Computed values

[GGA-PBEsol] tetragonal Cu1 Ga2 Pd3 (#123), (101) face, 11.7 Å thick film: surface energy = 1.64 J/m²
[HISS] monoclinic Cu2 Si1 Te3 (#9), (010) face, 18.7 Å thick film: electron affinity = 5.08 eV
[HSEsol] trigonal Cu1 H6 Ir1 K2 (#164), (11-20) face, 5.6 Å thick film: theoretical E_g = 2.87 eV
[HSE] monoclinic Ca2 Ga4 La1 Si4 Y1 (#12): theoretical E_g = 0.00 eV
[HSE] monoclinic Ge1 Sn1 Te2 (#6): theoretical largest eigenvalue gap in the neighborhood of the Fermi level = 0.557 eV, theoretical occupied-unoccupied gap = 0.557 eV
[LDA] rhombohedral Sb1 Sc2 Te1 (#160), (11-20) face, 8.1 Å thick film: WF = 4.07 eV
[r²SCAN] orthorhombic Al3 Ta5 (#69), tantalum-site scandium (Sc_Ta) (14-fold site), 1 out of 20: lattice parameter along the a axis = 9.636 Å, b-axis lattice constant = 9.646 Å, c = 11.77 Å, average bond length at the dopant site (14 nearest neighbors) = 3.026 Å, ΔV/V (per-atom volumes) = 0.837 %
[PET-MAD-S 1.6 (machine-learned potential)] trigonal F6 Li2 Te1 (#162): lowest zone-centre optic mode frequency (negative when imaginary) = -43.64 1/cm
[r2SCAN+rVV10+SOC] rhombohedral Pb2 S1 Te1 (#160), (11-20) face, 8.5 Å thick film (remark: doubtful: it includes the strain energy of another functional's geometry): surface energy = 0.38 J/m²
[TM] hexagonal La1 Lu1 O3 (#194), (11-20) face, 7.6 Å thick film: ionisation energy = 4.39 eV
[r²SCAN] hexagonal K1 Sb1 Sr1 (#194), (10-10) face, 10.0 Å thick film: surface energy = 0.91 J/m²
[r²SCAN] wurtzite BP: cell volume per atom = 11.6 Å³/atom [observed: BP (F-43m): volume 11.77 Å³/atom (diffraction)]
[vdW-DF] tetragonal La1 P1 Pd5 (#123): density of states within about 0.4 eV of the Fermi energy = 0.375 states/eV per atom
[vdW-DF-cx] Hf2ZrVS8 (P2/m), N substituting for S (next to 2 Hf and 1 V), 1 in 16: density of states within about 0.4 eV of the Fermi energy = 0.199 states/eV per atom, spin polarization P close to the Fermi level = 64.12 %, total spin moment m_s of the cell = 0.959 μ_B, largest local magnetic moment (spin contribution) = 1.006 μ_B
[HSE] monoclinic As2 Ga6 N1 P3 (#6): theoretical E_g = 0.24 eV
[r²SCAN] monoclinic Cu4 Y3 Zn2 (#12), (110) face, 7.8 Å thick film: WF = 3.53 eV
[r²SCAN] tetragonal As2 Cu1 Yb1 (#129) (remark: doubtful): formation energy from the elements = -0.79 eV atom⁻¹
[HSE] tetragonal Al3 Mo1 Sc4 (#139) (remark: doubtful: the average over energy may be far from the value at the Fermi level itself, and can even change the other way): density of states within about 0.4 eV of the Fermi energy = 0.391 states/eV per atom
[HISS] rhombohedral Al1 C1 Mo2 (#160), (11-20) face, 4.5 Å thick film: WF = 3.89 eV
[r²SCAN] monoclinic As5 Sc6 Te1 (#12), scandium-site tungsten (W_Sc) (site 2 of 2), 1 out of 18: lattice parameter along the a axis = 6.756 Å, b-axis lattice constant = 11.72 Å, c = 6.758 Å, average bond length at the dopant site (6 nearest neighbors) = 2.697 Å, ΔV/V (per-atom volumes) = -1.301 %
[vdW-DF2] Ag2CdSnSe4 (Pm), In substituting for Cd, 1 in 4 (remark: doubtful: it includes the strain energy of another functional's geometry): substitutional energy = -0.41 eV
[r²SCAN] SnGe3O8 (Cmmm): lattice parameter along the a axis = 6.320 Å, b-axis lattice constant = 6.413 Å, c = 5.935 Å
[BEEF-vdW] orthorhombic C2 Ti1 W1 (#25), neutral titanium on the tungsten site (Ti_W), 32-atom supercell: density of states within about 0.4 eV of the Fermi energy = 0.736 states/eV per atom
[GGA-PBEsol] tetragonal Co4 Cu1 Sc5 (#123), (110) face, 8.7 Å thick film: WF = 3.87 eV
[BEEF-vdW] orthorhombic Mn1 Rb2 Se2 (#72), rubidium-site sodium (Na_Rb), 1 out of 12 (remark: not the ground state): total spin moment m_s of the cell = 30 μ_B, largest local magnetic moment (spin contribution) = 4.285 μ_B
[HSE] Cu2CdSiS2Se2 (Fmm2), (110) surface, 8.3 Å film: theoretical lowest direct band-gap energy E_dir = 1.389 eV
[HSEsol+SOC] tetragonal Br2 Cs1 F2 Rb1 (#107), (100) face, 6.2 Å thick film (remark: doubtful: it includes the strain energy of another functional's geometry): surface energy = 0.26 J/m²
[LDA] monoclinic Ag2 Fe1 Ge1 Se4 (#6), germanium-site aluminum (Al_Ge), 1 out of 4 (remark: doubtful): total spin moment m_s of the cell = 0.031 μ_B, largest local magnetic moment (spin contribution) = 3.365 μ_B
[PBE0] rhombohedral Cs1 F3 Sr1 (#167): theoretical largest eigenvalue gap in the neighborhood of the Fermi level = 9.169 eV, theoretical occupied-unoccupied gap = 9.169 eV
[optB86b-vdW] monoclinic S7 Sn4 Te1 (#6), neutral vacant tin site (Va_Sn) (site 4 of 4), 24-atom supercell: density of states within about 0.4 eV of the Fermi energy = 0.101 states/eV per atom
[optB88-vdW] hexagonal Te2 Y6 Zn1 (#189): density of states within about 0.4 eV of the Fermi energy = 1.280 states/eV per atom
[rev-vdW-DF2] orthorhombic Ge2 In1 Sr5 (#69), neutral germanium on the indium site (Ge_In), 32-atom supercell: density of states within about 0.4 eV of the Fermi energy = 0.717 states/eV per atom